[r2SCAN meta-GGA] S₂Sc₂Se [Immm] (remark: without LO-TO splitting): top zone-centre optical mode = 327 cm-1
[r2SCAN meta-GGA] barytocalcite barium calcium carbonate (remark: without LO-TO splitting): top zone-centre optical mode = 1524 cm-1 [experimental value: highest zone-centre phonon 1511 cm⁻¹ (295 K, Raman scattering)]
[r2SCAN meta-GGA] rhombohedral erbium oxyfluoride (remark: without LO-TO splitting): top zone-centre optical mode = 497 cm-1
[r2SCAN meta-GGA] CuGdO₂ [R3̄m] (remark: without LO-TO splitting): top zone-centre optical mode = 672 cm-1
[r2SCAN meta-GGA] fluoride garnet F₁₂In₂Li₃Na₃ (remark: without LO-TO splitting): top zone-centre optical mode = 598 cm-1
[r2SCAN meta-GGA] CaO₅Sr₄ [I4/m] (remark: without LO-TO splitting): top zone-centre optical mode = 377 cm-1
[r2SCAN meta-GGA] O₂₄P₆SbTa₃ [R3] (remark: without LO-TO splitting): top zone-centre optical mode = 1250 cm-1
[r2SCAN meta-GGA] Cd₅HgO₆ [C2/m] (remark: without LO-TO splitting): top zone-centre optical mode = 439 cm-1